Computed values

According to PBEsol, orthorhombic Sr<sub>2</sub>ZrHfO<sub>6</sub> (strontium zirconium hafnium oxide) (Pmm2) (remark: doubtful) has a m<sub>h</sub>* (harmonic average over directions) of 1.509 m_0.

According to PBEsol, rhombohedral RbAsF<sub>6</sub> (R-3) has a mean atomic volume of 16.7 Å³ per atom.

At the PBEsol level, monoclinic Al<sub>3</sub>B<sub>3</sub>N<sub>5</sub>Sb (Cm) shows a mean Sb-site bond distance (CN = 3) of 2.410 Å.

According to PBEsol, Ru4CoNiAl6 (Cmmm) has a highest spin magnetic moment among all atomic sites of 0.352 μ_B.

According to r2SCAN, monoclinic Hf<sub>2</sub>Sn<sub>2</sub>S<sub>7</sub>Se (Cm) (under uniaxial strain of +2% in the [001] direction) has a maximum first-shell bond length around sulfur of 2.662 Å and a ⟨ε<sub>⊥</sub>⟩ of -0.468 %.

At the PET-OMAD-S (machine-learned potential) level, Ba2TiSnO6 (P4/mmm) shows a total energy with respect to the Pmm2-ordered phase of -1.440 meV/atom.

At the PET-OMat-S+D3(BJ) (machine-learned potential) level, tetragonal Na<sub>3</sub>HI<sub>2</sub> (P4/mmm) shows an elastic modulus C<sub>11</sub> of 29.69 GPa, an elastic modulus C<sub>12</sub> of 8.94 GPa, an elastic modulus C<sub>13</sub> of 1.26 GPa, an elastic modulus C<sub>33</sub> of 22.78 GPa and an elastic modulus C<sub>44</sub> of -3.17 GPa.

At the PBE0@PBE level, corundum-type In<sub>2</sub>O<sub>3</sub> (R-3c) shows a calculated E<sub>gap</sub> of 3.11 eV. In experiments on it, the optical gap is 3.7 eV (corundum (α)).

According to BLYP, orthorhombic WVO<sub>4</sub> (tungsten vanadium oxide) (Cmmm) has a density of states N(E) averaged over approximately E<sub>F</sub> ± 0.2 eV of 0.442 states/eV per atom, a spin polarization near the Fermi level of 55.93 % and a highest spin magnetic moment among all atomic sites of 1.631 μ_B.

According to PBEsol, a free-standing 2D crystal of BiSbS<sub>3</sub> has a calculated direct band gap of 1.487 eV.

According to PBE, hexagonal Co-Ni-Cu compound CoNi<sub>4</sub>Cu<sub>5</sub> (P-6m2) (-1.5% (0001) biaxial strain) (remark: doubtful) has a density of states N(E) averaged over approximately E<sub>F</sub> ± 0.2 eV of 1.098 states/eV per atom, an E(ε) − E(0) of 6.196 meV/atom and an avg. in-plane stress (+ = tension) of -6.106 GPa.

According to PET-MAD-S 1.6 (machine-learned potential), TiN (titanium nitride) has a polycrystalline longitudinal sound velocity of 9.208 km s⁻¹, an aggregate shear-wave velocity V<sub>S</sub> of 5.334 km s⁻¹ and a θ<sub>D</sub>^el of 831.2 K. When TiN (Fm-3m) is measured, the longitudinal speed of sound is 9.4 km/s (Brillouin scattering), the transverse speed of sound is 5.72 km/s (Brillouin scattering) and the Debye temperature is 636 K (rock-salt (B1)).

According to vdW-DF-C09, monoclinic AlGaHfMoO<sub>8</sub> (Cm) (-1.2% (010) biaxial strain) (remark: doubtful) has a m<sub>h</sub>* (harmonic average over directions) of 6.957 m_0.

At the PET-OMat-S (machine-learned potential) level, rhombohedral Ni<sub>3</sub>SeO<sub>6</sub> (R3) shows a mean atomic volume of 10.1 Å³ per atom.

At the HSE06@PBE level, cubic PbF<sub>2</sub> (lead fluoride) (Fm-3m) (sheared by +3% between the [110] and [001] axes) shows a calculated E<sub>gap</sub> of 5.73 eV. Experiment gives unstrained PbF2 (Fm-3m) a band gap of 5.84 eV (298 K, reflectance).

At the LDA level, hcp Ag (P6<sub>3</sub>/mmc) shows a density of states N(E) averaged over approximately E<sub>F</sub> ± 0.2 eV of 0.277 states/eV per atom and an average Fermi velocity of 13.35 10⁵ m/s.

According to EAM (force field), WMoCo6 (P-6m2) (+2% uniaxial strain along [0001]) has a mean atomic volume of 12.3 Å³ per atom.

At the PBE level, monoclinic Au<sub>3</sub>SnSb (gold tin antimonide) (P2/m) (remark: doubtful: it includes the strain energy of another functional's geometry) shows a formation enthalpy of -0.04 eV atom⁻¹.

At the r2SCAN level, trigonal SnO<sub>2</sub> (tin oxide) (P3<sub>2</sub>21) (lattice parameters set to TiO<sub>2</sub> values) (remark: without LO-TO splitting) shows a highest phonon wavenumber at q = 0 (without LO–TO splitting) of 830 1/cm. When unstrained SnO2 (rutile, P42/mnm) is measured, the highest zone-centre phonon is 776 cm⁻¹ (B2g Raman).

At the PBE level, hexagonal RbVCl<sub>3</sub> (rubidium vanadium chloride) (P6<sub>3</sub>/mmc) (+2.25% (0001) biaxial strain) shows a cell length a of 7.303 Å, a c-axis length of 6.208 Å, a ρ<sub>calc</sub> of 2.811 g/cm3, a mean NN distance of 2.727 Å, a shortest Rb nearest-neighbour distance of 3.655 Å and a maximum first-shell bond length around rubidium of 3.841 Å. When unstrained RbVCl3 (P63/mmc) is measured, a = 7.051, c = 5.985 Å (diffraction).

According to r2SCAN, trigonal Co-Cu-Sn compound CoCuSn<sub>2</sub> (P-3m1) (under biaxial strain of -1.5% in the (11-20) plane, other dimensions fixed) has a mean NN distance of 2.532 Å, a shortest Co nearest-neighbour distance of 2.505 Å and a maximum first-shell bond length around cobalt of 2.563 Å.

According to PBE, MnSe2 (Pnma) (on the lattice of MnS2) has a density of states N(E) averaged over approximately E<sub>F</sub> ± 0.4 eV of 0.597 states/eV per atom and a highest spin magnetic moment among all atomic sites of 2.222 μ_B. In experiments on unstrained MnSe2 (pyrite, Pa-3), the ordered moment is 5 μB (for Mn).

According to optB88-vdW, orthorhombic CaBaTi<sub>2</sub>O<sub>6</sub> (calcium barium titanium oxide) (Pmm2) (remark: doubtful: it includes the strain energy of another functional's geometry) has a formation enthalpy of -3.45 eV atom⁻¹.

According to LDA (VWN), hexagonal NbWS<sub>2</sub>Se<sub>2</sub> (P-6m2) has a calculated E<sub>gap</sub> of 0.00 eV.

At the PBEsol level, PdPtSn2 (Pmn21) (+4.5% shear strain between [010] and [100]) shows a density of states N(E) averaged over approximately E<sub>F</sub> ± 0.2 eV of 0.253 states/eV per atom, an E(ε) − E(0) of 9.740 meV/atom and a shear stress of 3.593 GPa.

According to PBE, rhombohedral Al<sub>2</sub>CS (R3m) (under uniaxial strain of -1% in the [1-100] direction) has a lowest zone-centre optic mode frequency (negative when imaginary) of 144.2 1/cm.

At the PET-OMAD-S (machine-learned potential) level, tetragonal Hf<sub>3</sub>TiCN<sub>3</sub> (P4mm) shows a formation enthalpy of -1.72 eV atom⁻¹.

At the PBE level, monoclinic Zn<sub>2</sub>GeSiN<sub>4</sub> (Pc) (under uniaxial strain of -1.5% in the [001] direction) shows a m<sub>e</sub>* of 0.25 m_0.

According to PBEsol, orthorhombic FeCoB (iron cobalt boride) (Fmmm) (sheared by +3% between the [010] and [100] axes) has a magnetic moment of 0.91 μB per atom.

According to WC, tetragonal Cu-W compound CuW (P4/mmm) has a density of states N(E) averaged over approximately E<sub>F</sub> ± 0.2 eV of 0.782 states/eV per atom and an average Fermi velocity of 5.052 10⁵ m/s.

According to PBEsol, monoclinic Ge<sub>3</sub>TiO<sub>8</sub> (P2/m) has a m<sub>h</sub>* (harmonic average over directions) of 1.464 m_0.

At the PBE+D3(BJ) level, monoclinic Bi<sub>4</sub>S<sub>3</sub>Te<sub>3</sub> (P2/m) shows a mean atomic volume of 29.6 Å³ per atom.